According to HSE06, BaTiO2S (Pm) (-0.8% uniaxial strain along [010]) has a calculated direct band gap of 2.806 eV.
At the RPBE level, a 2D sheet of HgGeTe₂ shows a calculated direct band gap of 0.429 eV.
At the revPBE level, ordered Cd₀.₅Zn₀.₅O (P3m1, #156) (+1.5% (0001) biaxial strain, out-of-plane dimension fixed) shows a calculated band gap of 0.16 eV.
According to HSE06, HfPtGe (F4̄3m, #216) (in the unit cell of TiPtGe) has a calculated band gap of 1.78 eV.
At the SevenNet-0+D3(BJ) (machine-learned potential) level, niobium pentoxide (I4/mmm, #139) shows a ΔHf of -2.38 eV/atom. Experimentally, Nb2O5 (phase not stated) has a formation enthalpy of -1905 kJ/mol (298 K).
According to r2SCAN, CdPtF₆ (R3̄, #148) has a calculated direct band gap of 2.521 eV.
According to rVV10, SiS2-type beryllium chloride has a volume of 21.5 Å^3/atom. As measured, it has a volume of 22.58 Å³/atom (diffraction).
At the PBEsol level, Cr₄MnFeB₄ (P4/m, #83) (uniaxial strain ε = +0.75% along [001]) shows a mean density of states in a window of roughly ±0.2 eV centred on EF of 0.781 states/eV per atom, a spin polarisation near the Fermi level of 4.56 %, a maximum site-projected spin moment of 1.446 μ_B, an E_strain of 0.545 meV/atom and an axial stress under uniaxial loading (tensile positive) of 2.599 GPa.
At the r²SCAN+D3(BJ) level, YSc2Ga2N5 (Imm2) (-1.6% uniaxial strain along [001]) shows a volume of 11.2 Å^3/atom.
According to r2SCAN, magnesium tantalate (Cmmm, #65) (remark: doubtful: it includes the strain energy of another functional's geometry) has a ΔHf of -3.07 eV/atom.
At the rev-vdW-DF2 level, Nb₂WMoSe₈ (Pmm2, #25) shows a ΔHf of -0.74 eV/atom.
At the BLYP level, Ti2MoRu3Si3 (Amm2) shows a mean density of states in a window of roughly ±0.2 eV centred on EF of 0.810 states/eV per atom.
According to WC, Ti₂Ta₂NbCo₅ (P4/mmm, #123) (+3% (110) biaxial strain) has a mean density of states in a window of roughly ±0.2 eV centred on EF of 1.076 states/eV per atom.
At the PET-OMAD-S+D3(BJ) (machine-learned potential) level, ε-indium monoselenide (-1% (0001) biaxial strain) shows a volume of 27.0 Å^3/atom.
At the r2SCAN level, GeZnO₂ (P4mm, #99) (remark: doubtful: it includes the strain energy of another functional's geometry) shows a ΔHf of -1.12 eV/atom.
According to PBEsol, fluorite iridium oxide (Fm3̄m, #225) has a ΔHf of -0.51 eV/atom. Measurements on IrO2 (P42/mnm) find a formation enthalpy of -241.5 kJ/mol (298 K).